Calculated properties

1. NbSi₅C₆ (P3m1): r²SCAN mean density of states in a window of roughly ±0.4 eV centred on EF 0.156 states/eV per atom
2. CaCo4O8 (R-3m), +2% uniaxial strain along [0001]: GGA-PBEsol (remark: doubtful) mean density of states in a window of roughly ±0.4 eV centred on EF 0.570 states/eV per atom
3. dinickel germanide (Pnma), strained +6.75% in shear between [010] and [001]: GGA-PBE (remark: doubtful: the average over energy may be far from the value at the Fermi level itself, and can even change the other way) mean density of states in a window of roughly ±0.4 eV centred on EF 0.478 states/eV per atom
4. Co₄GeSi₃ (P2₁): GGA-PBE (remark: doubtful) mean density of states in a window of roughly ±0.4 eV centred on EF 0.379 states/eV per atom
5. VNb₂HfO₈ (Cmmm), +0.8% [001] uniaxial strain: r²SCAN (remark: doubtful: the average over energy may be far from the value at the Fermi level itself, and can even change the other way) mean density of states in a window of roughly ±0.4 eV centred on EF 0.198 states/eV per atom
6. Al₂TiLa₃O₉ (P4/mmm): r²SCAN mean density of states in a window of roughly ±0.4 eV centred on EF 0.152 states/eV per atom, DOS spin polarization near EF 57.93 %, largest single-site spin moment (m_max) 0.686 μB
7. cubic FeBaO₃, treated as non-magnetic: r²SCAN (remark: doubtful) mean density of states in a window of roughly ±0.4 eV centred on EF 1.105 states/eV per atom
8. tungsten(IV) sulfide (P2₁/c), -1% [001] uniaxial strain: AM05 mean density of states in a window of roughly ±0.4 eV centred on EF 0.245 states/eV per atom, energy difference ΔE with respect to the unstrained lattice 0.842 meV/atom, uniaxial normal stress (compression negative) -1.938 GPa
9. cattierite (cobalt disulphide), ferromagnetic order: r²SCAN mean density of states in a window of roughly ±0.4 eV centred on EF 0.334 states/eV per atom, DOS spin polarization near EF 91.15 %, largest single-site spin moment (m_max) 0.940 μB; vs measured: CoS2 (pyrite, Pa-3): ordered moment 0.9 μB (for Co, 2 K)
10. NbGa₃Li₃O₈ (R-3m): GGA-PBE (remark: doubtful) mean density of states in a window of roughly ±0.4 eV centred on EF 0.244 states/eV per atom
11. Ti5MoIr6 (Pm), +0.75% biaxial strain in the (010) plane: GGA-PBEsol mean density of states in a window of roughly ±0.4 eV centred on EF 0.728 states/eV per atom, energy difference ΔE with respect to the unstrained lattice 1.960 meV/atom, mean in-plane stress (negative in compression) 2.769 GPa
12. palladium disulfide (Pa-3), in the PdSe₂ lattice: GGA-PBE mean density of states in a window of roughly ±0.4 eV centred on EF 0.612 states/eV per atom
13. ZrW5N6 (P-31m), -0.5% uniaxial strain along [1-100]: r²SCAN mean density of states in a window of roughly ±0.4 eV centred on EF 0.420 states/eV per atom
14. Sr3CrN3 (P63/m), +1% uniaxial strain along [1-100]: GGA-PBE mean density of states in a window of roughly ±0.4 eV centred on EF 0.266 states/eV per atom, energy difference ΔE with respect to the unstrained lattice 0.293 meV/atom, uniaxial normal stress (compression negative) 0.547 GPa
15. VTaHfC₃ (C2/c): optB88-vdW mean density of states in a window of roughly ±0.4 eV centred on EF 0.429 states/eV per atom
16. WPO₅ (Pnma), +2% strain along [010], no Poisson relaxation: GGA-PBEsol (remark: doubtful) mean density of states in a window of roughly ±0.4 eV centred on EF 0.365 states/eV per atom